Calculated properties

DFT-PBEsol run on CoAuAg4Sn6 [P-3m1] finished: mean atomic volume = 21.2 Å³/atom
vdW-DF2 run on Zr4Ni5Pt3Sn4 [P-43m] finished: mean atomic volume = 18.3 Å³/atom
DFT-PBEsol run on CrTa4ZrB6 [P2/m] finished: mean atomic volume = 11.7 Å³/atom
r²SCAN+D3(BJ) run on phosphorus trifluoride (PF3) [Ama2], biaxial ε_∥ = +1.5%, (100) plane finished: mean atomic volume = 16.7 Å³/atom
GFN1-xTB (tight binding) run on TiNb3S8 [P-3m1], biaxial ε_∥ = -3%, (0001) plane (remark: doubtful: it relaxed to a cell whose proportions differ from the given one's by over 8%) finished: mean atomic volume = 14.8 Å³/atom
DFT-PBEsol run on CdSn2As2 [R-3m] finished: mean atomic volume = 24.0 Å³/atom
EAM (force field) run on Pd3CoPtNi5 [Pm] finished: mean atomic volume = 12.5 Å³/atom
PET-OMat-S (machine-learned potential) run on alpha-beryllium oxide, uniaxially strained by -2.4% along [1-100] finished: mean atomic volume = 7.0 Å³/atom [expt.: unstrained BeO (P63mc): volume = 6.90 Å³/atom (diffraction)]
OFR2 run on MgWN2 [P63/mmc] finished: mean atomic volume = 9.7 Å³/atom
PET-OMat-S (machine-learned potential) run on MnAgIn2Te4 [I-42m] finished: mean atomic volume = 35.2 Å³/atom
hybrid DFT (HSE06) run on Ba2CoLiN [P4/mmm] finished: mean atomic volume = 24.0 Å³/atom
MACE-MPA-0 (machine-learned potential) run on CrAl [P4/nmm] finished: mean atomic volume = 13.2 Å³/atom
rev-vdW-DF2 run on sodium hexafluoroiridate(IV) (Na2IrF6) [P-31m] finished: mean atomic volume = 13.4 Å³/atom
DFT (r2SCAN) run on Nb3SnC [Cmcm] finished: mean atomic volume = 16.3 Å³/atom
rVV10 run on C6H6N2O2Te [P-1] finished: mean atomic volume = 11.5 Å³/atom
DFT (r2SCAN) run on Mn2Hg2SeTe3 [Cm] finished: mean atomic volume = 32.2 Å³/atom
DFT-PBEsol run on In2Ga5PAs6 [R3m] finished: mean atomic volume = 23.8 Å³/atom
DFT-PBEsol run on Li2CdGeSe2Te2 [Fmm2] finished: mean atomic volume = 27.1 Å³/atom
DFT-PBEsol run on In2GaAlP4 [R3m], biaxial ε_∥ = +0.8%, (0001) plane finished: mean atomic volume = 23.0 Å³/atom
r²SCAN+D3(BJ) run on C6H2B2F2Se4 [P-1] finished: mean atomic volume = 15.9 Å³/atom
DFT-PBEsol run on Hf3Ta3Si4 [Amm2], +2% uniaxial strain along [100] finished: mean atomic volume = 16.7 Å³/atom
rigid-ion Morse (force field) run on MgGeO3 [R3], R3 order with 88% unlike pairs finished: mean atomic volume = 9.7 Å³/atom [expt.: MgGeO3 (C2/c): volume = 10.88 Å³/atom (293 K, diffraction)]
DFT-PBEsol run on MnGe4 [Fmmm] finished: mean atomic volume = 16.7 Å³/atom
DFT (r2SCAN) run on cubic perovskite SrNbO3 [Pm-3m] finished: mean atomic volume = 13.2 Å³/atom [expt.: SrNbO3 (Pnma): volume = 13.07 Å³/atom (diffraction)]
WC run on AgCd [Pm-3m], biaxial ε_∥ = +0.75%, (001) plane finished: mean atomic volume = 18.2 Å³/atom [expt.: unstrained AgCd (Pm-3m): volume = 18.46 Å³/atom (diffraction)]
DFT (r2SCAN) run on Mo2NbGe2 [P4/mbm] finished: mean atomic volume = 15.7 Å³/atom
r²SCAN+D3(BJ) run on C5H3Cl2HgI2N [C2/c] finished: mean atomic volume = 19.5 Å³/atom [expt.: volume = 19.44 Å³/atom (110 K, diffraction)]
MACE-MPA-0 (machine-learned potential) run on NaLi3PtO4 [P1] finished: mean atomic volume = 11.9 Å³/atom
r²SCAN-L run on Hf3Pd2Al3 [P-62m], -2% uniaxial strain along [1-100] finished: mean atomic volume = 18.2 Å³/atom
DFT-PBEsol run on MnPd4Au [P-1] finished: mean atomic volume = 14.8 Å³/atom
HSEsol run on Co5Ti6 [Immm] finished: mean atomic volume = 13.1 Å³/atom
DFT (r2SCAN) run on InAl5As4Sb2 [P3m1] finished: mean atomic volume = 25.8 Å³/atom